DFT-r2SCAN gives Sr4Al3Si in Pmm2 a volume of 32.1 Å³/atom.

DFT-r2SCAN predicts that TaPd$_{8}$Al$_{2}$ in Immm has a volume of 15.1 Å³/atom.

r2SCAN+rVV10 predicts that La$_{4}$As$_{3}$P in Cmmm has a volume of 29.0 Å³/atom.

DFT-r2SCAN gives Na$_{2}$(SH)I in P2$_{1}$/m a volume of 23.5 Å³/atom.

r2SCAN+rVV10 predicts that Y$_{6}$SbAs$_{2}$Te$_{3}$ in C2/m has a volume of 27.6 Å³/atom.

r2SCAN+rVV10 predicts that Cs2NaAcCl6 in P21/c has a volume of 33.6 Å³/atom.

DFT-r2SCAN predicts that elemental ruthenium (Ru) in R$\bar{3}$m has a volume of 13.5 Å³/atom. Experimentally, Ru (P63/mmc) has a volume of 13.55 Å³/atom (diffraction).

DFT-r2SCAN gives CrMnCo$_{2}$ in P4/mmm a volume of 11.4 Å³/atom.